How well do first-principles methods describe RbAg7S4 (P4/n)?

### Volume
| source | value | notes |
|---|---|---|
| experiment | 21.46 Å³/atom | diffraction |
| r²SCAN | 21.46 Å³/atom | calculated |